Simulation summary

1. NiSi (Pmmn, No. 59), (100) slab, slab thickness = 13.3 Å: optB88-vdW mean density of states in a window of roughly ±0.2 eV centred on EF 0.309 states/eV per atom
2. Mo₂Se₃Te (Pmn2₁, No. 31), neutral native Se interstitial (Seᵢ), 24-atom host supercell, chemical potentials taken from the elemental phases: PBE+D3(BJ) (remark: doubtful: the cells may differ in a second way, such as a distortion that only some of them made, so their differences needn't come from the stated change) ΔEf 2.85 eV
3. wurtzite SZn, (101̄0) slab, slab thickness = 6.6 Å: DFT-PBEsol electron affinity (EA) 3.61 eV [lab value: SZn (phase not stated): electron affinity = 3.9 eV (300 K)]
4. AlAs₃GaIn (P3m1, No. 156), (112̄0) slab, slab thickness = 4.1 Å: DFT-PBEsol electron affinity (EA) 3.71 eV
5. HgZnSeTe (P3m1), (11-20) surface, 6.5 Å film: DFT-PBEsol mean distance to the closest neighbouring atom 2.497 Å, film thickness t from the outermost nuclear positions 4.625 Å, shortest interatomic contact 2.370 Å
6. NiAs-type PtSb (P6₃/mmc, No. 194), (101̄0) slab, slab thickness = 11.0 Å: DFT-PBE mean distance to the closest neighbouring atom 2.747 Å, film thickness t from the outermost nuclear positions 9.386 Å, shortest interatomic contact 2.729 Å
7. Cd₂Se₃TeZn₂ (R3m, No. 160): DFT (LDA) bulk modulus B 57 GPa
8. Ge₅Si₃ (P4̄3m, No. 215): DFT-PBE volume per atom 22.5 Å³ per atom
9. N₂TaW (P3m1, No. 156), (112̄0) slab, slab thickness = 7.5 Å: DFT (LDA) mean distance to the closest neighbouring atom 1.986 Å, film thickness t from the outermost nuclear positions 6.610 Å, shortest interatomic contact 1.922 Å
10. BeMgO₂ (P3m1, No. 156): MACE-MPA-0+D3(BJ) (machine-learned potential) volume per atom 9.5 Å³ per atom
11. Hf3Si3P8 (Imm2): DFT-r2SCAN mean density of states in a window of roughly ±0.4 eV centred on EF 0.288 states/eV per atom
12. tetragonal perovskite O₃SrZr: DFT-PBE (remark: doubtful: it includes the strain energy of another functional's geometry) formation enthalpy -3.28 eV per atom [lab value: O3SrZr (Pnma): formation enthalpy = -1778.2 kJ/mol, or -3.686 eV/atom (298 K)]
13. InGaPSb (Pmc21): DFT (LDA) formation enthalpy -0.17 eV per atom
14. HfN₂V (P3m1, No. 156), ε_biaxial = +2.4%, strain plane (0001): DFT-PBEsol mean density of states in a window of roughly ±0.4 eV centred on EF 0.561 states/eV per atom
15. CuLi₅Nb₂S₈ (P4̄m2, No. 115), far configuration: DFT-r2SCAN minimum distance between the two copper atoms 5.682 Å
16. Hf3ZrO8 (P1), neutral O vacancy (site 7 of 8), 24-atom cell, from the pure elements: DFT (LDA) (remark: doubtful: it includes the strain energy of another functional's geometry) ΔEf 7.11 eV
17. AlGaInP₃ (P3m1, No. 156): LAK average electron effective mass 0.18 mₑ
18. Al₃As₆Ga₂In (Pm, No. 6), neutral Cu in an interstitial position (Cuᵢ), 24-atom host supercell, chemical potentials taken from the elemental phases: revPBE+D3(BJ) (remark: doubtful: it includes the strain energy of another functional's geometry) ΔEf 1.88 eV
19. GeSiW (Fmm2, No. 42), (010) slab, slab thickness = 7.0 Å: DFT-PBE workfunction 4.35 eV
20. MoN₂V (P3̄m1, No. 164), (101̄0) slab, slab thickness = 7.2 Å: DFT-PBE (remark: doubtful: it includes the strain energy of another functional's geometry) surface energy σ 2.10 J m⁻²
21. BrCd₂ClH₂O₂ (P3m1, No. 156), S incorporated on the Br sublattice (S(Br)), 1-in-4 replacement: DFT-HSE06 calculated largest gap near EF 1.905 eV, calculated highest occupied to lowest unoccupied eigenvalue gap 0.000 eV
22. RhCuAl2 (P4/mmm), (110) surface, 8.4 Å film: PET-OMat-S (machine-learned potential) surface energy σ 1.30 J m⁻²
23. CdI2-type HfSe₂, 2D sheet, layer count 2: DFT-r2SCAN calculated direct band gap 1.748 eV [lab value: bulk HfSe2 (1T, P-3m1): smallest direct gap = 2.02 eV (reflectivity)]
24. TiNbC2 (R-3m), (10-10) surface, 4.5 Å film: PET-MAD-S 1.6 (machine-learned potential) surface energy σ 4.12 J m⁻²